DFT results

formula, space group, system, measured, theory, result
MgMoN2, P63/mmc, -2% biaxial strain in the (0001) plane, -, PBEsol, "energy relative to the unstrained structure 17.78 meV atom⁻¹; average in-plane normal stress (+ tensile, − compressive) -15.18 GPa"
InAl2PAs2, I-4m2, -, -, LDA, aggregate shear-wave velocity VS 3.028 km s⁻¹; Debye temperature from elastic constants 352.6 K
defect chalcopyrite Ga2ZnSe4, "I-4, #82", -, "Ga2ZnSe4 (defect stannite, I-42m): bulk modulus = 47 GPa (powder, 300 K, high-pressure X-ray diffraction)", PET-OMAD-S (machine-learned potential), bulk modulus B 41 GPa
α-quartz SiO2, P3121, +1.2% uniaxial strain along [0001], unstrained SiO2 (P3221): volume = 13.03 Å³/atom (diffraction), PET-MAD-S 1.6 (machine-learned potential), mean atomic volume 12.8 Å3/atom
cubic BP, -, -2.4% (001) biaxial strain, "unstrained BP (zincblende, F-43m): electron mass = 0.67 m_e (300 K)", LDA, conduction-band effective mass 0.31 m_0
Na3KH4, "Pm-3m, #221", -, -, PBEsol, aggregate shear-wave velocity VS 3.376 km s⁻¹; Debye temperature from elastic constants 438.3 K
FeSi-type RuSi, "P213, #198", -, -, PET-OMAD-S (machine-learned potential), mean atomic volume 12.9 Å3/atom
Ir2AgNi, "P4/mmm, #123", -, -, PET-OMat-S (machine-learned potential), lowest zone-centre optic mode frequency (negative when imaginary) 94.46 cm⁻¹
CuAl, "P-6m2, #187", -, CuAl (C2/m): volume = 14.03 Å³/atom (diffraction), PBE, mean atomic volume 13.7 Å3/atom
SrCd2As2, C2/m, -, -, PBEsol, bulk modulus B 53 GPa
Y2C, "R-3m, #166", pressurized to 3 GPa, -, PBEsol, basal-plane ρλ 13.59 10⁻¹⁶ Ω m²
half-Heusler SnNiHf, -, +2.4% (001) biaxial strain, "SnNiHf (F-43m): band gap = 0.49 eV (roughly, above 200 K, from the activation of conduction, on a single crystal)", GW (G0W0 from PBE), calculated electronic band gap 0.77 eV